DFT results

Crystal  Space group  Case  Theory  Remark  Result  measured
Ni$_{2}$Cl$_{5}$F$_{3}$  Cm  on the lattice of Pd2Cl5F3  DFT (PBEsol)  without LO-TO splitting  maximum zone-center phonon frequency (no LO-TO splitting) 629 cm^-1  -
Rb$_{3}$KNa$_{4}$S$_{4}$  I4mm  -  MS0  -  calculated VBM–CBM gap 3.3 eV  -
La$_{2}$Cu  I4/mcm  -  PET-OMat-S (machine-learned potential)  -  bulk modulus B 38 GPa  -
K2HgBr2Cl2  C2/m  -  DFT (r2SCAN)  doubtful: the cell and its end members may not have kept one structure  ΔE$_{mix}$ vs. C2/m K$_{2}$HgCl$_{4}$ and C2/m K$_{2}$HgBr$_{4}$ 2.747 meV per atom  -
In$_{4}$Al$_{3}$As$_{2}$Sb$_{5}$  R3m  +1% uniaxial strain along [0001]  DFT (PBEsol)  -  E$_{strained}$ − E$_{unstrained}$ 0.779 meV per atom; uniaxial stress σ (positive in tension) 0.823 GPa  -
LaHgO$_{6}$I  P312  -  hybrid DFT (HSE06)  -  calculated E$_{g}$ (direct) 3.453 eV  -
AlPS$_{4}$  I$\bar{4}$  -1% biaxial strain in the (001) plane  DFT (r2SCAN)  -  cell volume per atom 22 A^3/atom  unstrained AlPS4 (P222): volume 23.99 Å³/atom (diffraction)
In2Te5  I4/m  -  HSE12s  -  calculated E$_{g}$ (direct) 1.750 eV  -
YGaCO  R$\bar{3}$m  -  DFT (PBEsol)  -  elastic tensor component C$_{13}$ 96.38 GPa; elastic tensor component C$_{33}$ 252.0 GPa; elastic tensor component C$_{44}$ 89.10 GPa; ν$_{VRH}$ 0.241; longitudinal sound velocity v$_{l}$ (polycrystalline) 7.060 km/s; v$_{t}$ (polycrystal) 4.125 km/s  -
C$_{2}$HgN$_{2}$S$_{2}$  P2$_{1}$/c  -  BEEF-vdW  -  ΔE$_{f}$ 0.2 eV/atom  C2HgN2S2 (thiocyanate, C2/m): formation enthalpy 48 kcal/mol (single crystal)
NiPt$_{3}$Cu$_{8}$  P$\bar{3}$m1  -  DFT (PBEsol)  -  elastic tensor component C$_{33}$ 324.2 GPa; elastic tensor component C$_{44}$ 58.79 GPa; ν$_{VRH}$ 0.331; longitudinal sound velocity v$_{l}$ (polycrystalline) 4.881 km/s; v$_{t}$ (polycrystal) 2.454 km/s; Debye temperature from elastic constants 354.3 K  -
Li4SrAs2  R-3m  -  SCAN0  -  calculated VBM–CBM gap 2.4 eV  -
BaPdZn$_{2}$Si  I4mm  -  DFT (r2SCAN)  -  density of electronic states g(E) within roughly 0.2 eV on either side of the Fermi level 0.432 states/eV per atom  -
Ra$_{2}$Fe$_{4}$AsP$_{3}$  Amm2  -  DFT (PBEsol)  -  density of electronic states g(E) within roughly 0.2 eV on either side of the Fermi level 0.532 states/eV per atom  -
LaSi$_{4}$Ge  Cm  -  DFT (r2SCAN)  -  ΔE$_{f}$ -0.1 eV/atom  -
Ba$_{6}$ZrSe$_{6}$S$_{2}$  I4/mmm  -  DFT (PBEsol)  -  longitudinal sound velocity v$_{l}$ (polycrystalline) 3.855 km/s; v$_{t}$ (polycrystal) 2.188 km/s; Debye temperature from elastic constants 222.3 K  -